## InGaAl4N6 (No. 8)
PET-OMat-S (machine-learned potential) results
heat of formation: -1.0 eV/atom

## InGa3AsPSb2 (Cm)
SevenNet-l3i5 (machine-learned potential) results
heat of formation: -0.2 eV/atom

## tungsten carbide (No. 186)
DFT-r2SCAN results
heat of formation: 0.4 eV/atom
lab value: WC (P-6m2): formation enthalpy -38.07 kJ/mol, or -0.1973 eV/atom (298 K)

## MgHfRe2Fe2 (No. 6)
MACE-MPA-0 (machine-learned potential) results
heat of formation: -0.1 eV/atom

## RuCoAl2 (P4/mmm)
DFT-PBEsol results
heat of formation: -0.6 eV/atom

## TiSnS4 (No. 12), atomically thin sheet, 1-layer-thick film
PBE+D3(BJ) results
heat of formation: -0.8 eV/atom

## NaNCO (R3m)
DFT (LDA) results
heat of formation: -1.1 eV/atom
lab value: formation enthalpy -405 kJ/mol (298.15 K, critically evaluated thermochemical data)

## W2Se3Te (No. 11)
PBE+D3(BJ) results
heat of formation: -0.4 eV/atom

## Pb4SO3 (No. 6)
DFT-r2SCAN results
remark: doubtful: it includes the strain energy of another functional's geometry
heat of formation: -0.9 eV/atom

## GeBiSbTe4 (No. 6), atomically thin sheet, 1-layer-thick film
RPBE results
remark: doubtful: it includes the strain energy of another functional's geometry
heat of formation: -0.1 eV/atom

## PbVSe3 (P63/mmc)
PET-OMat-S (machine-learned potential) results
heat of formation: -0.4 eV/atom

## magnesium germanium nitride (No. 156)
PBE+D3(BJ) results
remark: doubtful: it includes the strain energy of another functional's geometry
heat of formation: -0.6 eV/atom

## Li2InGaO4 (No. 164)
MACE-MPA-0 (machine-learned potential) results
heat of formation: -1.8 eV/atom

## TaNbMo2Ir4Si4 (No. 6)
RPBE results
remark: doubtful: it includes the strain energy of another functional's geometry
heat of formation: -0.6 eV/atom

## YInHf2O7 (No. 5)
AM05 results
heat of formation: -3.0 eV/atom

## rhombohedral scandium fluoride (No. 167)
SCAN results
remark: doubtful: it includes the strain energy of another functional's geometry
heat of formation: -4.3 eV/atom
lab value: ScF3 (Pm-3m): formation enthalpy -1629 kJ/mol, or -4.221 eV/atom (298.15 K, fluorine calorimetry)

## Hf3ZrS2Se4Te2, atomically thin sheet
r2SCAN+rVV10 results
remark: doubtful: it includes the strain energy of another functional's geometry
heat of formation: -1.4 eV/atom

## Al4PAs3 (No. 38)
SevenNet-l3i5 (machine-learned potential) results
heat of formation: -0.5 eV/atom

## TiNbInC (No. 187)
DFT-r2SCAN results
remark: doubtful: it includes the strain energy of another functional's geometry
heat of formation: -0.7 eV/atom

## wurtzite cadmium selenide (No. 186)
rVV10 results
remark: doubtful: it includes the strain energy of another functional's geometry
heat of formation: -0.5 eV/atom
lab value: formation enthalpy -136.1 kJ/mol (298 K)

## K2AgNbS4 (No. 70)
MS2 results
remark: doubtful: it includes the strain energy of another functional's geometry
heat of formation: -1.1 eV/atom

## HfMoCN (P3m1)
DFT-PBE results
remark: doubtful: it includes the strain energy of another functional's geometry
heat of formation: -0.6 eV/atom

## BiSbTe3 (R3m)
r2SCAN+D3(BJ) results
heat of formation: -0.2 eV/atom

## ZrSnS2Se2 (No. 6), atomically thin sheet, 1-layer-thick film
PBE+D3(BJ) results
heat of formation: -0.8 eV/atom